When Ba1 Cu2 O2 (I41/amd) at ambient pressure is measured, the volume is 16.48 Å³/atom (diffraction). According to r2SCAN meta-GGA, Ba1 Cu2 O2 (I4$_{1}$/amd) (at 9 GPa) has a volume of 14.9 Å³/atom.

At the MS1 level, VPd2Au (P4/mmm) shows a formation energy of -0.26 eV/atom.

At the rVV10 level, Al1 Si1 Te3 (P$\bar{3}$1m) shows a formation energy of -0.22 eV/atom.

According to MACE-MPA-0 (machine-learned potential), Al4 As1 P1 Sb2 (Cm) has a volume of 25.5 Å³/atom.

At the MACE-MPA-0 (machine-learned potential) level, TlNO$_{3}$ (thallium(I) nitrate) (R3m) (remark: doubtful: it relaxed to a cell whose proportions differ from the given one's by over 8%) shows a shear modulus (Hill average) of 5.86 GPa, a Young's modulus (Hill average) of 15.98 GPa, an elastic constant C11 of 35.97 GPa, an elastic constant C12 of 20.52 GPa, an elastic constant C13 of 15.13 GPa and an elastic constant C33 of 18.83 GPa.

According to DFT (PBEsol), Cd3 Hg2 S4 Se1 (R3m) has a formation energy of -0.46 eV/atom.

According to DD-RSH-CAM, ZrGeO$_{4}$ (zirconium germanate) (I$\bar{4}$m2) (on the lattice of ZrSnO4) has a calculated smallest direct gap of 5.273 eV.

According to r2SCAN+rVV10, Lu1 O6 Sc3 (R3) (on the lattice of LaSc3O6) has a calculated band gap of 4.62 eV.